Relaxed structures from a DFT study of Ir on Hf's site in HfO2 (P42/nmc)

They can include metastable forms and reference structures, such as a clean host or a free molecule. Learned potentials proposed many of the starting structures, and made any amorphous part.

A periodic cell (Hf47IrO96, charge +3, atomic moments summing to 1.8 μB), relaxed in r2SCAN with forces of up to 0.11 eV/Å left:
144
Lattice="0 -7.1528 10.4038 7.1528 -10.7293 0 7.1528 10.7293 0" pbc="T T T"
O 4.478 4.52 0.249
O 4.49 -6.305 0.32
O 8.046 -6.212 0.26
O 4.453 -2.735 0.27
O 7.978 -2.663 0.336
O 11.709 -2.665 0.34
O 8 0.874 0.304
O 11.679 0.883 0.301
O 8.03 4.423 0.323
O 8.069 7.998 0.267
O 1.001 0.901 0.415
O 4.376 0.9 0.419
Hf 8.111 -7.966 1.277
Hf 4.5 -4.497 1.318
Hf 8.019 -4.463 1.31
Hf 11.654 -4.466 1.308
Hf 0.953 -0.963 1.271
Hf 4.412 -0.968 1.273
Hf 7.987 -0.893 1.345
Hf 11.678 -0.888 1.339
Hf 7.998 2.645 1.341
Hf 11.677 2.65 1.345
Hf 4.417 2.77 1.26
Hf 8.02 6.238 1.31
O 9.846 -7.685 2.232
O 2.685 -1.273 2.233
O 6.263 -4.485 2.346
O 9.837 -4.409 2.345
O 9.834 -0.861 2.319
O 9.837 2.638 2.329
O 6.258 6.251 2.348
O 6.368 -8.228 2.354
O 2.681 -4.554 2.354
O 6.151 -0.729 2.366
O 13.522 -0.731 2.357
O 6.144 2.494 2.352
O 4.526 -6.386 2.929
O 8.01 -6.176 2.895
O 0.855 -2.797 2.89
O 4.516 -2.795 2.891
O 7.994 -2.565 2.928
O 11.67 -2.557 2.931
O 8.047 0.894 2.907
O 11.627 0.887 2.905
O 7.989 4.334 2.925
O 4.513 4.564 2.888
O 8.423 -9.837 3.124
O 4.08 0.863 3.133
Hf 9.838 -6.096 3.832
Hf 2.683 -2.86 3.833
Hf 6.25 -9.837 3.887
Hf 2.679 -6.362 3.867
Hf 9.832 -2.576 3.87
Hf 6.281 0.898 3.895
Hf 9.839 0.898 3.872
Hf 6.293 -6.258 3.981
Hf 6.225 -2.675 3.974
Hf 13.446 -2.685 3.964
Hf 6.223 4.468 3.971
Ir 2.683 0.888 4.39
O 9.851 -8.029 4.789
O 2.642 -0.923 4.789
O 6.516 -11.585 4.941
O 2.686 -4.635 4.924
O 9.833 -4.312 4.927
O 5.989 2.64 4.94
O 6.501 -8.092 4.955
O 6.267 -4.463 4.958
O 13.399 -4.475 4.957
O 6.025 -0.847 4.962
O 9.826 -0.836 4.971
O 9.852 2.628 4.968
O 4.625 -9.842 5.462
O 4.593 -6.336 5.538
O 8.145 -6.196 5.514
O 11.516 -6.194 5.508
O 0.984 -2.76 5.497
O 4.372 -2.74 5.5
O 7.947 -2.594 5.52
O 11.723 -2.593 5.516
O 7.896 0.911 5.465
O 7.941 4.383 5.525
O 8.365 -9.83 5.714
O 4.148 0.883 5.716
Hf 0.891 -4.546 6.53
Hf 4.471 -4.536 6.538
Hf 8.056 -4.388 6.524
Hf 11.62 -4.39 6.516
Hf 7.993 -11.747 6.577
Hf 4.455 -8.092 6.556
Hf 7.986 -7.936 6.601
Hf 11.673 -7.936 6.586
Hf 4.535 -1.008 6.602
Hf 11.602 -0.854 6.569
Hf 8.068 -0.843 6.553
Hf 8.072 2.649 6.585
O 9.833 -11.683 7.478
O 2.694 -8.027 7.543
O 9.836 -8.019 7.492
O 6.273 -4.458 7.547
O 9.842 -4.519 7.543
O 2.675 -4.438 7.518
O 6.227 -11.628 7.565
O 6.22 -8.033 7.581
O 13.4 -4.469 7.551
O 6.306 -0.909 7.578
O 9.832 -0.849 7.554
O 6.284 2.68 7.566
O 8.016 -13.376 8.089
O 4.465 -9.835 8.083
O 8.025 -6.312 8.122
O 11.645 -6.312 8.115
O 0.905 -6.244 8.149
O 4.502 -2.652 8.09
O 8.089 -2.709 8.113
O 11.59 -2.692 8.113
O 8.059 0.907 8.084
O 8.025 -9.828 8.158
O 4.462 -6.206 8.158
O 4.492 0.865 8.161
Hf 6.235 -13.426 9.131
Hf 2.686 -9.897 9.137
Hf 9.834 -9.811 9.097
Hf 9.836 -6.281 9.116
Hf 6.294 -2.699 9.124
Hf 2.68 -2.627 9.075
Hf 6.253 -9.843 9.15
Hf 6.255 -6.26 9.157
Hf 13.412 -6.259 9.156
Hf 2.685 -6.246 9.174
Hf 9.835 -2.746 9.179
Hf 6.266 0.886 9.155
O 9.836 -11.577 10.118
O 2.689 -8.076 10.109
O 9.854 -8.059 10.135
O 2.687 -4.42 10.098
O 6.308 -15.202 10.161
O 6.23 -11.638 10.157
O 6.186 -8.048 10.168
O 13.491 -8.046 10.158
O 6.221 -4.472 10.162
O 9.829 -4.52 10.163
O 6.297 -0.913 10.159
O 9.835 -0.946 10.154

A periodic cell (Hf47IrO96, charge -3), relaxed in r2SCAN:
144
Lattice="0 -7.1528 10.4038 7.1528 -10.7293 0 7.1528 10.7293 0" pbc="T T T"
O 4.452 0.881 0.193
O 8.02 -6.279 0.257
O 4.542 -6.21 0.281
O 11.493 -2.698 0.324
O 4.507 -2.628 0.273
O 8.106 -2.649 0.309
O 0.83 0.879 0.289
O 11.634 0.918 0.28
O 8.09 0.958 0.258
O 4.394 4.411 0.343
O 8.045 4.506 0.276
O 8.014 7.983 0.257
Hf 7.948 -8.042 1.272
Hf 8.011 -4.457 1.299
Hf 11.567 -4.489 1.323
Hf 4.422 -4.404 1.271
Hf 0.823 -0.927 1.294
Hf 11.551 -0.867 1.275
Hf 8.05 -0.835 1.268
Hf 4.465 2.592 1.347
Hf 8.049 2.733 1.31
Hf 11.588 2.726 1.268
Hf 4.433 -0.831 1.355
Hf 8.023 6.262 1.352
O 13.302 -1.321 2.144
O 2.639 -1.092 2.227
O 6.283 -1.118 2.234
O 6.195 -8.089 2.314
O 9.755 -8.074 2.287
O 9.79 -4.646 2.306
O 2.678 -4.538 2.282
O 6.18 -4.434 2.267
O 9.802 -1.01 2.313
O 9.834 2.521 2.252
O 6.272 2.755 2.278
O 6.233 6.108 2.278
O 4.633 0.847 2.697
O 7.748 -10.251 2.842
O 7.906 -6.186 2.785
O 4.421 -6.299 2.876
O 8.074 -2.879 2.931
O 11.547 -2.947 2.942
O 0.87 -2.801 2.91
O 4.421 -2.69 2.947
O 8.015 0.83 2.86
O 11.622 0.761 2.863
O 8.1 4.443 2.898
O 4.424 4.374 2.982
Hf 9.681 -6.291 3.801
Ir 8.91 -9.009 3.93
Hf 6.195 -6.192 3.873
Hf 6.25 -2.644 3.864
Hf 13.347 -2.63 3.877
Hf 2.62 -2.425 3.892
Hf 6.217 0.939 3.889
Hf 9.815 0.94 3.909
Hf 6.234 4.507 3.89
Hf 6.158 -9.704 3.971
Hf 2.683 -6.059 3.965
Hf 9.816 -2.739 3.955
O 5.978 -11.574 4.78
O 6.572 -0.856 4.806
O 6.582 2.708 4.822
O 9.886 2.784 4.835
O 6.008 -7.915 4.926
O 9.911 -4.593 4.944
O 6.271 -4.446 4.889
O 13.524 -4.427 4.879
O 2.716 -4.222 4.914
O 9.898 -0.916 4.872
O 10.104 -7.831 5.098
O 2.741 -0.941 5.207
O 7.984 -6.247 5.43
O 7.908 -13.253 5.483
O 4.386 -9.764 5.507
O 7.883 -9.812 5.537
O 4.361 -6.099 5.495
O 8.186 -2.721 5.532
O 11.627 -2.727 5.51
O 4.757 -2.551 5.54
O 8.302 0.938 5.526
O 8.226 4.608 5.511
O 12.041 -6.27 5.614
O 4.839 0.934 5.566
Hf 8.097 -0.855 6.448
Hf 11.666 -0.874 6.425
Hf 8.097 2.778 6.417
Hf 8.126 -7.985 6.495
Hf 4.478 -7.934 6.46
Hf 8.101 -4.482 6.503
Hf 11.691 -4.494 6.501
Hf 0.916 -4.323 6.458
Hf 4.505 -4.323 6.489
Hf 4.463 -0.789 6.528
Hf 8.211 -11.576 6.609
Hf 11.649 -8.042 6.561
O 6.29 -11.607 7.437
O 2.694 -8.028 7.5
O 6.302 -8.021 7.47
O 6.291 -4.494 7.492
O 9.892 -4.51 7.513
O 2.708 -4.4 7.503
O 13.475 -4.4 7.516
O 9.881 -0.952 7.489
O 6.315 -0.91 7.488
O 6.362 2.677 7.491
O 9.858 -8.092 7.584
O 9.933 -11.543 7.69
O 8.119 -13.327 8.075
O 8.083 -9.857 8.114
O 4.501 -9.819 8.079
O 4.492 -6.275 8.053
O 8.097 -6.255 8.054
O 11.662 -6.278 8.117
O 0.924 -6.23 8.08
O 4.502 -2.705 8.128
O 8.081 -2.744 8.107
O 11.668 -2.691 8.094
O 8.106 0.818 8.08
O 4.522 0.94 8.131
Hf 6.3 -13.386 9.08
Hf 2.73 -9.807 9.075
Hf 6.283 -9.791 9.073
Hf 2.712 -6.272 9.066
Hf 13.474 -6.274 9.098
Hf 6.281 -6.234 9.053
Hf 9.875 -6.203 9.116
Hf 6.306 -2.672 9.098
Hf 9.887 -2.621 9.057
Hf 6.347 0.873 9.07
Hf 9.877 -9.837 9.186
Hf 2.734 -2.714 9.175
O 6.267 -15.19 10.095
O 6.332 -11.58 10.06
O 13.401 -8.066 10.058
O 2.636 -8.039 10.082
O 6.35 -7.997 10.065
O 9.845 -7.985 10.132
O 2.636 -4.514 10.114
O 6.263 -4.466 10.096
O 9.903 -4.403 10.093
O 6.164 -0.9 10.091
O 9.908 -0.864 10.089
O 9.802 -11.652 10.178

A periodic cell (Hf47IrO96, charge -2, atomic moments summing to 1 μB), relaxed in r2SCAN:
144
Lattice="0 -7.1528 10.4038 7.1528 -10.7293 0 7.1528 10.7293 0" pbc="T T T"
O 4.299 0.814 0.212
O 7.857 7.884 0.247
O 4.479 -6.195 0.286
O 7.949 -6.218 0.261
O 8.123 -2.663 0.329
O 11.41 -2.689 0.328
O 4.411 -2.61 0.251
O 11.611 0.945 0.255
O 8.021 0.972 0.255
O 4.257 4.325 0.348
O 7.935 4.484 0.281
O 7.758 -9.878 0.434
Hf 7.971 -8.002 1.234
Hf 11.568 -4.501 1.248
Hf 11.574 -0.852 1.234
Hf 8.1 -0.818 1.248
Hf 4.488 -4.387 1.266
Hf 8.085 -4.443 1.34
Hf 0.808 -1.007 1.262
Hf 8.113 2.715 1.308
Hf 11.638 2.751 1.265
Hf 4.545 -0.869 1.412
Hf 4.53 2.556 1.398
Hf 8.08 6.214 1.383
O 13.255 -1.41 2.148
O 2.675 -1.182 2.148
O 6.388 -1.287 2.212
O 2.598 2.34 2.214
O 9.876 2.487 2.242
O 6.219 5.942 2.192
O 6.219 -8.183 2.328
O 9.84 -4.833 2.268
O 2.738 -4.527 2.325
O 6.228 -4.539 2.287
O 9.832 -1.101 2.31
O 6.352 2.73 2.324
O 4.801 0.77 2.7
O 8.071 0.8 2.848
O 4.466 -6.352 2.885
O 8.007 -6.361 2.866
O 0.846 -2.882 2.897
O 11.637 0.703 2.871
O 8.151 4.441 2.931
O 7.766 -10.543 2.994
O 11.562 -3.101 2.984
O 8.154 -3.027 2.991
O 4.491 -2.72 2.962
O 4.406 4.128 2.963
Ir 8.946 -9.237 3.835
Hf 2.633 -2.481 3.817
Hf 6.214 4.497 3.813
Hf 6.249 -6.191 3.869
Hf 9.785 -6.218 3.938
Hf 6.333 -2.647 3.903
Hf 13.339 -2.626 3.906
Hf 9.858 0.997 3.908
Hf 6.166 -9.708 3.983
Hf 2.735 -6.037 3.995
Hf 9.867 -2.636 3.983
Hf 6.32 1.004 3.964
O 6.026 -11.573 4.839
O 6.666 -0.831 4.758
O 10.014 2.802 4.819
O 6.437 -4.477 4.907
O 9.888 -4.489 4.942
O 13.487 -4.488 4.869
O 2.782 -4.204 4.944
O 9.925 -0.825 4.913
O 6.489 2.801 4.92
O 10.05 -8.031 4.96
O 6.171 -7.906 4.977
O 2.764 -1.053 5.191
O 7.875 -13.297 5.466
O 4.481 -9.728 5.502
O 8.155 -6.261 5.498
O 11.737 -6.239 5.495
O 4.453 -6.062 5.475
O 11.626 -2.683 5.527
O 8.246 1.034 5.489
O 7.982 -9.793 5.554
O 4.891 -2.558 5.574
O 8.209 -2.647 5.558
O 4.864 0.895 5.563
O 8.314 4.603 5.564
Hf 4.46 -7.888 6.43
Hf 8.062 -0.786 6.436
Hf 11.615 -8.054 6.484
Hf 11.648 -4.483 6.5
Hf 8.058 -4.432 6.493
Hf 0.884 -4.338 6.481
Hf 4.465 -4.297 6.521
Hf 4.412 -0.811 6.548
Hf 11.652 -0.833 6.471
Hf 8.032 2.809 6.521
Hf 8.161 -11.609 6.558
Hf 8.045 -7.972 6.577
O 6.295 -11.544 7.473
O 2.707 -7.972 7.474
O 6.231 -7.981 7.53
O 9.851 -7.949 7.524
O 2.677 -4.373 7.515
O 6.262 -4.431 7.529
O 9.859 -4.446 7.518
O 13.437 -4.368 7.5
O 9.828 -0.87 7.522
O 6.297 -0.841 7.464
O 6.264 2.759 7.503
O 9.844 -11.479 7.661
O 4.461 -6.202 8.049
O 8.045 0.943 8.046
O 8.075 -13.314 8.065
O 4.456 -9.83 8.078
O 8.038 -9.716 8.133
O 0.871 -6.234 8.133
O 8.035 -6.225 8.081
O 11.644 -6.171 8.086
O 8.04 -2.711 8.122
O 4.436 -2.647 8.111
O 11.636 -2.598 8.099
O 4.451 0.968 8.103
Hf 6.275 -13.343 9.086
Hf 2.674 -9.847 9.069
Hf 6.227 -9.776 9.078
Hf 2.694 -6.311 9.07
Hf 13.412 -6.276 9.146
Hf 6.239 -6.243 9.077
Hf 9.862 -6.185 9.073
Hf 6.259 -2.724 9.097
Hf 9.85 -2.62 9.056
Hf 6.271 0.839 9.053
Hf 9.827 -9.843 9.186
Hf 2.679 -2.748 9.188
O 2.347 -8.075 10.008
O 5.941 -0.942 10.008
O 6.216 -15.14 10.093
O 6.22 -11.538 10.089
O 13.283 -8.099 10.055
O 6.285 -7.995 10.117
O 9.801 -7.952 10.108
O 2.394 -4.549 10.067
O 6.116 -4.498 10.137
O 9.829 -4.388 10.101
O 9.805 -0.878 10.136
O 9.778 -11.655 10.155

A periodic cell (Hf47IrO96, charge +2, atomic moments summing to 2.8 μB), relaxed in r2SCAN:
144
Lattice="0 -7.1528 10.4038 7.1528 -10.7293 0 7.1528 10.7293 0" pbc="T T T"
O 4.497 -6.278 0.32
O 8.032 -6.19 0.263
O 4.444 -2.7 0.267
O 11.723 -2.663 0.343
O 7.993 -2.645 0.339
O 8.036 0.883 0.298
O 11.694 0.897 0.301
O 8.048 4.433 0.315
O 4.474 4.516 0.256
O 8.062 8.004 0.26
O 0.982 0.916 0.415
O 4.358 0.915 0.419
Hf 8.098 -7.954 1.272
Hf 4.495 -4.469 1.306
Hf 11.645 -4.464 1.308
Hf 8.021 -4.444 1.323
Hf 0.944 -0.948 1.26
Hf 4.398 -0.94 1.294
Hf 11.662 -0.88 1.332
Hf 7.999 2.657 1.338
Hf 11.668 2.672 1.336
Hf 4.405 2.767 1.283
Hf 8.018 6.246 1.31
Hf 7.988 -0.877 1.35
O 9.825 -7.688 2.232
O 2.663 -1.239 2.224
O 2.683 -4.551 2.33
O 6.255 -4.438 2.336
O 9.838 -4.377 2.337
O 9.83 -0.848 2.325
O 13.508 -0.728 2.337
O 6.159 2.536 2.344
O 9.835 2.661 2.321
O 6.251 6.255 2.342
O 6.354 -8.185 2.351
O 6.163 -0.727 2.351
O 4.523 -6.363 2.927
O 8.005 -6.146 2.895
O 0.851 -2.793 2.881
O 4.501 -2.752 2.888
O 8.001 -2.554 2.929
O 11.668 -2.547 2.93
O 8.039 0.915 2.905
O 11.626 0.905 2.899
O 7.995 4.359 2.919
O 4.501 4.563 2.889
O 4.151 0.878 3.138
O 8.366 -9.822 3.151
Hf 9.829 -6.135 3.846
Hf 2.676 -2.807 3.832
Hf 6.256 -9.84 3.872
Hf 2.681 -6.34 3.859
Hf 9.836 -2.588 3.873
Hf 6.254 0.904 3.883
Hf 9.835 0.903 3.87
Hf 6.291 -6.272 3.979
Hf 6.22 -2.68 3.967
Hf 13.443 -2.683 3.956
Hf 6.222 4.472 3.959
Ir 2.683 0.893 4.373
O 9.872 -7.974 4.827
O 2.651 -0.972 4.821
O 6.517 -11.584 4.923
O 2.701 -4.608 4.912
O 6.278 -4.47 4.946
O 13.401 -4.469 4.947
O 9.829 -4.328 4.924
O 6.003 2.649 4.929
O 6.493 -8.101 4.952
O 6.05 -0.843 4.951
O 9.82 -0.836 4.961
O 9.867 2.643 4.954
O 4.615 -9.848 5.458
O 4.6 -6.331 5.538
O 8.123 -6.199 5.514
O 11.548 -6.177 5.51
O 0.964 -2.768 5.494
O 4.419 -2.745 5.502
O 7.951 -2.596 5.516
O 11.718 -2.594 5.512
O 7.911 0.922 5.461
O 7.949 4.393 5.517
O 8.39 -9.83 5.723
O 4.149 0.886 5.709
Hf 8.024 -11.746 6.547
Hf 4.458 -8.096 6.542
Hf 0.891 -4.544 6.525
Hf 4.47 -4.534 6.53
Hf 8.056 -4.391 6.512
Hf 11.619 -4.392 6.517
Hf 8.055 -0.837 6.54
Hf 8.011 -7.947 6.593
Hf 11.646 -7.934 6.563
Hf 4.512 -1 6.577
Hf 11.609 -0.856 6.57
Hf 8.059 2.653 6.579
O 9.833 -11.673 7.511
O 6.25 -11.618 7.542
O 2.695 -8.028 7.528
O 9.84 -7.996 7.528
O 2.678 -4.453 7.511
O 6.274 -4.458 7.545
O 9.838 -4.489 7.537
O 13.403 -4.456 7.54
O 9.826 -0.839 7.54
O 6.267 2.694 7.547
O 6.227 -8.024 7.564
O 6.287 -0.892 7.558
O 8.027 -13.375 8.086
O 4.466 -9.832 8.078
O 8.033 -6.295 8.118
O 11.641 -6.281 8.111
O 0.898 -6.243 8.145
O 4.495 -2.652 8.091
O 8.079 -2.691 8.109
O 11.6 -2.664 8.11
O 8.054 0.92 8.078
O 8.032 -9.786 8.166
O 4.462 -6.203 8.16
O 4.484 0.88 8.162
Hf 6.248 -13.398 9.127
Hf 2.681 -9.876 9.125
Hf 6.256 -9.812 9.142
Hf 9.836 -9.799 9.106
Hf 6.262 -6.25 9.143
Hf 9.837 -6.277 9.12
Hf 6.285 -2.696 9.122
Hf 2.684 -2.611 9.082
Hf 6.259 0.889 9.146
Hf 2.68 -6.228 9.162
Hf 13.402 -6.245 9.15
Hf 9.836 -2.73 9.163
O 6.303 -15.181 10.145
O 6.228 -11.607 10.141
O 9.845 -11.569 10.131
O 2.668 -8.058 10.092
O 13.485 -8.039 10.14
O 2.666 -4.409 10.093
O 6.295 -0.913 10.147
O 9.841 -0.927 10.135
O 6.199 -8.029 10.162
O 9.888 -8.049 10.152
O 6.234 -4.47 10.156
O 9.863 -4.503 10.152

A periodic cell (Hf47IrO96, charge +5), relaxed in r2SCAN:
144
Lattice="0 -7.1528 10.4038 7.1528 -10.7293 0 7.1528 10.7293 0" pbc="T T T"
O 8.05 -6.144 0.229
O 7.998 -2.646 0.234
O 11.674 -2.62 0.236
O 4.395 4.509 0.242
O 8.063 7.944 0.239
O 4.516 -6.296 0.293
O 4.429 -2.688 0.254
O 4.424 0.911 0.299
O 7.968 0.915 0.251
O 11.719 0.894 0.263
O 8.041 4.449 0.257
O 0.893 0.902 0.354
Hf 8.029 -7.938 1.165
Hf 4.495 -4.485 1.241
Hf 11.649 -4.416 1.194
Hf 0.874 -0.985 1.168
Hf 4.513 2.743 1.245
Hf 8.039 -4.381 1.291
Hf 4.518 -0.913 1.256
Hf 8.084 -0.876 1.251
Hf 11.702 -0.867 1.306
Hf 8.096 2.675 1.285
Hf 11.693 2.656 1.325
Hf 8.055 6.192 1.318
O 6.24 -4.386 2.324
O 9.89 -4.442 2.316
O 9.867 -0.95 2.257
O 6.305 -0.861 2.32
O 2.582 -0.391 2.279
O 2.599 2.212 2.259
O 6.299 2.656 2.313
O 9.865 2.75 2.315
O 6.234 6.197 2.306
O 6.393 -8.315 2.365
O 2.733 -4.492 2.367
O 13.541 -0.612 2.36
O 8.085 -6.302 2.814
O 0.936 -2.626 2.822
O 4.393 -2.502 2.831
O 8.143 0.901 2.835
O 11.537 0.904 2.848
O 4.4 4.295 2.835
O 4.592 -6.372 2.889
O 8.064 -2.674 2.863
O 11.743 -2.556 2.856
O 4.652 0.892 2.944
O 8.06 4.481 2.895
Hf 9.893 -2.586 3.817
Ir 2.976 0.911 3.758
Hf 2.75 -6.324 3.853
Hf 9.836 -6.059 3.893
Hf 2.687 -2.856 3.918
Hf 13.471 -2.673 3.943
Hf 6.256 -2.647 3.864
Hf 6.462 0.91 3.928
Hf 9.834 0.922 3.936
Hf 6.248 4.455 3.873
Hf 6.06 -9.824 3.95
Hf 6.332 -6.257 3.952
O 8.227 -9.837 4.247
O 10.048 -8.095 4.629
O 2.904 -0.831 4.652
O 6.33 -4.461 4.897
O 13.45 -4.464 4.903
O 9.809 -4.323 4.911
O 9.867 -0.862 4.921
O 6.143 -0.843 4.925
O 6.135 2.662 4.934
O 6.35 -11.616 4.985
O 6.369 -8.041 4.991
O 2.672 -4.591 4.953
O 9.866 2.683 4.96
O 4.527 -9.818 5.449
O 11.515 -6.191 5.445
O 4.382 -2.733 5.442
O 4.537 -6.269 5.494
O 8.187 -6.24 5.453
O 1.019 -2.692 5.453
O 11.683 -2.652 5.471
O 7.952 -2.593 5.451
O 4.221 0.911 5.468
O 8.026 0.917 5.453
O 7.952 4.415 5.494
O 8.15 -9.83 5.68
Hf 4.388 -8.02 6.549
Hf 11.62 -7.977 6.485
Hf 0.857 -4.543 6.507
Hf 4.401 -4.5 6.546
Hf 8 -4.371 6.455
Hf 11.586 -4.417 6.523
Hf 4.447 -0.936 6.462
Hf 8.005 -0.874 6.529
Hf 11.559 -0.895 6.521
Hf 7.913 -11.758 6.615
Hf 7.901 -7.896 6.625
Hf 8.015 2.695 6.572
O 9.787 -11.642 7.42
O 9.79 -8.013 7.408
O 6.231 -4.473 7.513
O 9.78 -4.505 7.511
O 13.38 -4.468 7.53
O 2.621 -4.394 7.545
O 6.224 -0.881 7.515
O 9.789 -0.887 7.53
O 6.228 2.71 7.546
O 6.158 -11.643 7.59
O 2.639 -8.033 7.571
O 6.146 -7.996 7.603
O 7.967 -9.809 8.038
O 8.018 -2.689 8.047
O 4.448 -2.647 8.04
O 4.442 0.914 8.001
O 7.974 -13.341 8.068
O 4.417 -9.837 8.054
O 7.972 -6.309 8.078
O 11.605 -6.271 8.065
O 0.88 -6.235 8.113
O 4.382 -6.199 8.104
O 11.556 -2.711 8.076
O 8.011 0.897 8.062
Hf 9.792 -9.78 9.003
Hf 9.796 -6.239 9.038
Hf 6.185 -13.379 9.115
Hf 2.642 -9.886 9.109
Hf 6.189 -9.818 9.111
Hf 13.379 -6.252 9.125
Hf 6.175 -6.234 9.131
Hf 6.218 -2.677 9.06
Hf 9.781 -2.722 9.111
Hf 2.654 -2.624 9.066
Hf 6.205 0.872 9.066
Hf 2.633 -6.249 9.197
O 6.199 -11.597 10.144
O 9.858 -11.534 10.06
O 13.502 -8.076 10.139
O 9.806 -8.017 10.057
O 9.841 -4.504 10.133
O 2.625 -4.404 10.148
O 6.139 -4.431 10.129
O 6.208 -0.909 10.103
O 9.871 -0.948 10.138
O 6.329 -15.164 10.15
O 2.638 -8.089 10.171
O 6.145 -8.037 10.155

A periodic cell (Hf47IrO96, charge +4, atomic moments summing to 2.8 μB), relaxed in r2SCAN:
144
Lattice="0 -7.1528 10.4038 7.1528 -10.7293 0 7.1528 10.7293 0" pbc="T T T"
O 7.987 -6.163 0.228
O 7.965 -2.659 0.227
O 4.315 4.466 0.247
O 7.983 7.883 0.233
O 4.485 -6.331 0.292
O 4.407 -2.724 0.254
O 11.617 -2.659 0.285
O 4.337 0.873 0.323
O 7.931 0.889 0.251
O 11.686 0.865 0.274
O 7.987 4.414 0.267
O 0.852 0.858 0.403
Hf 7.959 -7.952 1.143
Hf 4.455 -4.531 1.244
Hf 11.593 -4.457 1.211
Hf 0.802 -1.049 1.157
Hf 4.505 2.714 1.244
Hf 8.03 -4.401 1.288
Hf 4.518 -0.958 1.258
Hf 8.043 -0.889 1.27
Hf 11.622 -0.904 1.327
Hf 8.05 2.635 1.304
Hf 11.617 2.628 1.333
Hf 8.035 6.148 1.343
O 2.546 2.277 2.233
O 9.846 -4.519 2.323
O 6.213 -4.446 2.304
O 6.277 -0.959 2.298
O 9.802 -0.977 2.285
O 2.539 -0.548 2.253
O 6.263 2.697 2.302
O 9.805 2.74 2.328
O 6.189 6.191 2.302
O 6.314 -8.317 2.364
O 2.7 -4.469 2.357
O 13.469 -0.668 2.372
O 8.053 -6.375 2.832
O 0.894 -2.638 2.83
O 4.385 -2.53 2.835
O 8.055 0.884 2.848
O 11.467 0.878 2.846
O 4.377 4.27 2.835
O 4.533 -6.369 2.893
O 8.049 -2.758 2.865
O 11.68 -2.593 2.888
O 4.59 0.856 2.917
O 8.039 4.522 2.913
Ir 2.831 0.871 3.578
Hf 6.228 -2.699 3.828
Hf 6.199 4.468 3.838
Hf 2.693 -6.294 3.913
Hf 6.278 -6.293 3.924
Hf 9.819 -6.197 3.915
Hf 2.679 -2.77 3.925
Hf 9.835 -2.663 3.885
Hf 13.417 -2.679 3.93
Hf 9.748 0.895 3.932
Hf 5.973 -9.85 3.959
Hf 6.359 0.9 4.044
O 8.1 -9.861 4.145
O 10.161 -8.329 4.718
O 3.01 -0.653 4.734
O 2.756 -4.491 4.914
O 6.372 -4.5 4.889
O 9.869 -4.465 4.897
O 13.484 -4.475 4.906
O 6.393 -0.979 4.898
O 9.87 -0.885 4.919
O 9.878 2.658 4.943
O 6.39 2.765 4.922
O 6.271 -11.649 5.001
O 6.29 -8.051 4.999
O 11.576 -6.285 5.442
O 4.448 -2.681 5.434
O 1.041 -2.641 5.446
O 4.494 -9.844 5.47
O 4.487 -6.253 5.506
O 8.217 -6.339 5.457
O 8.161 -2.702 5.481
O 11.631 -2.714 5.493
O 8.053 0.896 5.473
O 8.187 4.484 5.536
O 8.087 -9.853 5.598
O 4.938 0.887 5.644
Hf 11.649 -8.076 6.511
Hf 4.365 -8.024 6.522
Hf 0.855 -4.494 6.519
Hf 4.394 -4.462 6.526
Hf 8.007 -4.458 6.462
Hf 11.577 -4.498 6.519
Hf 4.482 -0.888 6.501
Hf 8.004 -0.923 6.487
Hf 11.534 -0.933 6.508
Hf 8.008 2.714 6.537
Hf 7.895 -11.742 6.636
Hf 7.885 -7.967 6.636
O 9.79 -11.624 7.409
O 9.794 -8.092 7.406
O 9.777 -4.572 7.516
O 6.226 -4.535 7.499
O 13.373 -4.479 7.516
O 2.625 -4.357 7.515
O 9.774 -0.953 7.54
O 6.256 -0.942 7.538
O 6.13 -11.676 7.59
O 2.629 -8.041 7.562
O 6.12 -8.02 7.598
O 6.247 2.717 7.571
O 7.93 -9.842 8.013
O 4.445 -2.675 8.05
O 7.962 -13.348 8.063
O 4.381 -9.874 8.055
O 7.969 -6.367 8.082
O 11.592 -6.289 8.078
O 0.862 -6.223 8.133
O 4.353 -6.208 8.116
O 8.003 -2.774 8.061
O 11.537 -2.766 8.088
O 4.423 0.873 8.103
O 8 0.863 8.055
Hf 9.761 -9.808 9.034
Hf 6.167 -13.407 9.109
Hf 2.609 -9.926 9.091
Hf 6.133 -9.847 9.112
Hf 6.154 -6.26 9.101
Hf 9.793 -6.263 9.052
Hf 13.361 -6.3 9.13
Hf 2.65 -2.673 9.067
Hf 6.217 -2.704 9.062
Hf 9.767 -2.748 9.102
Hf 6.218 0.818 9.088
Hf 2.607 -6.309 9.2
O 6.301 -15.2 10.133
O 6.155 -11.62 10.127
O 9.793 -11.568 10.068
O 2.556 -8.146 10.142
O 6.094 -8.051 10.14
O 13.458 -8.118 10.144
O 9.79 -8.038 10.075
O 6.079 -4.474 10.119
O 9.81 -4.535 10.144
O 2.535 -4.444 10.103
O 6.136 -0.959 10.106
O 9.831 -0.984 10.142
